| Formula | Symmetry | Case | measured | Functional | Remark | Result |
|---|---|---|---|---|---|---|
| MgS | #156 | - | - | GGA-PBEsol | - | electron band mass 0.25 m₀ |
| W2Co3Cu | #166 | same cell size and shape as Nb2Co3Cu | - | mBEEF | - | density of states within about 0.2 eV of the Fermi energy 0.884 states/eV per atom; spin polarization ratio near the Fermi energy -5.71 %; maximum local spin moment 1.764 μ_B |
| Ba3N2 | #164 | - | - | LDA | - | density of states within about 0.2 eV of the Fermi energy 0.654 states/eV per atom |
| PuMg2 | #227 | - | - | r²SCAN | - | density of states within about 0.2 eV of the Fermi energy 1.760 states/eV per atom; spin polarization ratio near the Fermi energy 50.31 %; maximum local spin moment 5.619 μ_B |
| CaHfN2 | #74 | P-1 ordering | - | LDA | - | density of states within about 0.4 eV of the Fermi energy 0.120 states/eV per atom |
| Cd3Cu3TeS3Se2 | #8 | - | - | r²SCAN | - | average distance from the Cu site to its 4 nearest neighbors 2.382 Å |
| C3H5N3O8 | Cmc21 | -0.5% biaxial strain in the (001) plane | - | rVV10 | doubtful | m_h* (harmonic average over directions) 7.943 m₀ |
| Mg2CdGeS4 | #8 | +2% biaxial strain parallel to (001) | - | vdW-DF-C09 | - | atomic volume 19 Å³/atom |
| Sn7SSe5Te | #160 | same cell size and shape as Pb7SSe5Te | - | vdW-DF2 | - | computed minimum direct band gap 0.460 eV |
| Pb2H4O2SSe | #7 | - | - | HSE | - | computed minimum direct band gap 2.296 eV |
| Cs2CaSnO4 | P1 | - | - | GGA-PBEsol | - | energy relative to the P2/m ordering -0.951 meV per atom |
| Mn4FeRu3Ni4Ga4 | #215 | - | - | GGA-PBEsol | - | density of states within about 0.4 eV of the Fermi energy 0.693 states/eV per atom; spin polarization ratio near the Fermi energy 49.20 %; maximum local spin moment 3.004 μ_B |
| Mg2Hf2Nb | I4/mmm | - | - | GGA-PBEsol | - | density of states within about 0.2 eV of the Fermi energy 0.717 states/eV per atom |
| HfTiO4 | #65 | same cell size and shape as HfGeO4 | - | GGA-PBEsol | - | isotropic shear modulus μ (Hill approximation) 97.34 GPa; Young's modulus (Voigt–Reuss–Hill average) 260.8 GPa; polycrystalline Poisson's ratio ν (Hill average) 0.340; polycrystalline longitudinal elastic wave velocity v_l 7.380 km s⁻¹; polycrystalline shear wave velocity 3.638 km s⁻¹ |
| Li2MgNi3H9 | P-3m1 | +3% biaxial strain in the (0001) plane | - | HSE | - | density of states within about 0.4 eV of the Fermi energy 0.111 states/eV per atom |
| ZnTe | #160 | - | ZnTe (F-43m): shear modulus = 23.4 GPa, Young's modulus = 61.3 GPa (bulk sample, nanoindentation) | LDA | - | isotropic shear modulus μ (Hill approximation) 26.04 GPa; Young's modulus (Voigt–Reuss–Hill average) 67.50 GPa; elastic modulus C11 92.85 GPa; elastic modulus C12 40.45 GPa; elastic modulus C13 30.60 GPa |
| wurtzite CdSe | P63mc | - | volume = 28.05 Å³/atom (diffraction) | TPSS | - | atomic volume 30 Å³/atom |
| β-Ga2Se3 | - | - | - | GGA-PBEsol | - | electron band mass 0.12 m₀ |
| LuCr4Cu3O12 | #204 | - | - | SevenNet-0 (machine-learned potential) | - | lowest Γ-point phonon frequency excluding acoustic modes (imaginary reported as negative) 32.09 cm-1 |
| SrCaFeGeO6 | #129 | - | - | HSE | - | net magnetic moment μ 0.4 μ_B/atom |
| HfZrNi4 | #164 | - | - | rev-vdW-DF2 | doubtful: it includes the strain energy of another functional's geometry | formation enthalpy -0.5 eV per atom |
| MgHgZn2Te4 | #38 | -1% biaxial strain parallel to (010) | - | GGA-PBEsol | - | atomic volume 30 Å³/atom |
| CaH2 | #225 | -1% biaxial strain parallel to (001) | - | PET-MAD-S 1.6 (machine-learned potential) | - | E_strain 0.840 meV per atom; mean biaxial stress (tension positive) -1.016 GPa |
| C4SO7 | #146 | - | - | HSE | doubtful: it includes the strain energy of another functional's geometry | formation enthalpy -0.3 eV per atom |
| Fe2Co2Al3Si | #123 | ordered P4/mmm structure with 25% unlike-atom pairs | - | GGA-PBEsol | - | density of states within about 0.4 eV of the Fermi energy 0.586 states/eV per atom; spin polarization ratio near the Fermi energy -20.95 %; maximum local spin moment 0.498 μ_B; energy relative to the P4/mmm ordering with 8% unlike pairs -17.50 meV per atom |
| LiAsO2 | P4/nmm | - | - | LDA | - | atomic volume 11 Å³/atom |
| AuCuIn2 | #187 | - | - | HSE | - | atomic volume 20 Å³/atom |
| NbMo2S3Se3 | Cm | - | - | HSE06+D3(BJ) | - | density of states within about 0.2 eV of the Fermi energy 0.252 states/eV per atom |
| Ag2HgPbS2Te2 | #5 | +1% uniaxial deformation along [010] | - | MACE-MPA-0 (machine-learned potential) | - | E_strain 0.136 meV per atom; uniaxial stress σ (positive in tension) 0.142 GPa |
| Hf2Ti2BiSb | #107 | - | - | HSE | - | density of states within about 0.2 eV of the Fermi energy 0.399 states/eV per atom |
| Zr3InN | #221 | -3% uniaxial deformation along [001] | - | HSE | - | computed electronic band gap 0.0 eV |
| IrNiSi | P4/nmm | - | - | GGA-PBEsol | without LO-TO splitting | highest optical phonon frequency at Γ 451 cm-1 |